DFT results

ordered Na0.5Li0.5Sn2Cl5 in I422 (at 2 GPa) was studied in HSE06@PBE, where its calculated energy band gap equals 3.57 eV.

Within DFT (r2SCAN), BaLaPt in P4/nmm is found to have a calculated energy band gap of 0.00 eV.

C10H4F2O2Se in Pnma was studied in PBEsol+D3(BJ), where its calculated energy band gap equals 3.13 eV.

ordered Al2Si1.5Ge0.5O7 in R-3m (on the lattice of Sc4Si3GeO14) was studied in evGW@r²SCAN, where its calculated energy band gap equals 5.03 eV.

Within hybrid DFT (HSE06), Hf2TiSiC4 in P3m1 (P3m1 order with 10% unlike pairs) is found to have a calculated energy band gap of 1.52 eV.

Within DFT (LDA), C4H6N2S2Sn in Pmmn is found to have a calculated energy band gap of 3.79 eV.

α-GeSe in Pnma (at 2 GPa) was studied in hybrid DFT (HSE06), where its calculated energy band gap equals 1.22 eV. Experimentally, GeSe (Pnma) at ambient pressure has a band gap of 1.0 eV (single crystal, optical absorption).

ZnBi2Se4 in R3m was studied in HSE06+D3(BJ), where its calculated energy band gap equals 0.77 eV.

Within HISS, Fe2Co3MnNi2 in Cmmm (remark: not the ground state) is found to have a calculated energy band gap of 0.00 eV.

Within DFT (r2SCAN), ordered In0.6Al0.4As0.4Sb0.6 in R3m (-1% biaxial strain in the (0001) plane) is found to have a calculated energy band gap of 0.00 eV.

Within hybrid DFT (HSE06), Ru2CoPt4Cu in P4/mmm (-1.5% biaxial strain in the (001) plane) is found to have a calculated energy band gap of 0.00 eV.

CdSnAs2 in Pmm2 was studied in TPSSh, where its calculated energy band gap equals 0.22 eV. In the lab, CdSnAs2 (I-42d) shows a band gap of 0.26 eV.

Ti2VSi2 in P4/mbm was studied in LDA (VWN), where its calculated energy band gap equals 0.00 eV.

Within HSE06+D3(BJ), ZrSnSSe3 in Cm (+1.6% biaxial strain in the (100) plane) (remark: doubtful) is found to have a calculated energy band gap of 0.22 eV.

Mn2N in Pnnm was studied in optB86b-vdW+SOC, where its calculated energy band gap equals 0.00 eV.

Within RS-DDH, C2H6Hg2O6Te2 in C2/c (at 6 GPa) is found to have a calculated energy band gap of 3.30 eV.

Within hybrid DFT (HSE06), Sn6AlGa2N3 in C2/m is found to have a calculated energy band gap of 0.00 eV.

Within WC, Ca2AuO2I in R-3m (-0.75% biaxial strain in the (10-10) plane) is found to have a calculated energy band gap of 2.08 eV.

ZrAu4 in I4/m (+2% biaxial strain in the (001) plane) was studied in HSEsol+SOC, where its calculated energy band gap equals 0.00 eV.

BiOF in R-3m (on the lattice of HoOF) was studied in TASK, where its calculated energy band gap equals 4.21 eV. Measurements on unstrained BiOF (matlockite (PbFCl) type, P4/nmm) find a band gap of 3.6 eV.

Within MN15, Ag2GeS3 in Cc (+3% biaxial strain in the (001) plane) is found to have a calculated energy band gap of 3.11 eV. When Ag2GeS3 (Cmc21) is measured, the optical gap is 2.04 eV (extrapolated as for an indirect gap, at an unstated temperature, by diffuse reflectance, on a polycrystalline sample).

Within hybrid DFT (HSE06), ordered GaSbP1.25As0.75 in Pmm2 is found to have a calculated energy band gap of 0.00 eV.

Within DD-r²SCANH, ordered Ca2NBr0.5I0.5 in R-3m is found to have a calculated energy band gap of 3.97 eV.

ordered Sn0.6Si0.4 in R-3m was studied in optPBE-vdW, where its calculated energy band gap equals 0.00 eV.